r2SCAN predicts that CdCa₂As₂ (space group Cmc2₁, No. 36) has a volume per atom of 25 A^3/atom. In the lab, it shows a volume of 25.44 Å³/atom (296 K, diffraction).
HSE06 gives Be₂MgF₆ (space group C2, No. 5) a volume per atom of 14 A^3/atom.
r2SCAN gives Hf2Ta4Al7 (space group R-3m) a volume per atom of 17 A^3/atom.
r2SCAN predicts that TaCsTeO₆ (space group Imma, No. 74) has a volume per atom of 15 A^3/atom.
PBEsol gives SrGeN₂ (space group P2₁2₁2₁, No. 19) a volume per atom of 14 A^3/atom.
r2SCAN gives Ce₂Sr₆O₉ (space group Cmcm, No. 63) a volume per atom of 17 A^3/atom.
r2SCAN predicts that FeB-type PtY has a volume per atom of 22 A^3/atom.
r2SCAN+rVV10 predicts that chalcopyrite In₀.₅Ga₀.₅P has a volume per atom of 23 A^3/atom.